Simulation summary

high quartz (SiO2) ((0001) plane strained biaxially by +0.8%) was studied in Vashishta (force field), where its cell volume per atom equals 13 Å3/atom. In the lab, unstrained SiO2 (P6222) shows a volume of 13.23 Å³/atom (diffraction). Within MACE-MPA-0 (machine-learned potential), MnCrY2O6 (#187) ((10-10) plane strained biaxially by -1.2%) is found to have a cell volume per atom of 13 Å3/atom. Within DFT-PBEsol, GaIn3P3As (#25) ((001) plane strained biaxially by +1.2%) is found to have a cell volume per atom of 25 Å3/atom. AlGaNSb (#25) was studied in DFT-PBEsol, where its cell volume per atom equals 18 Å3/atom.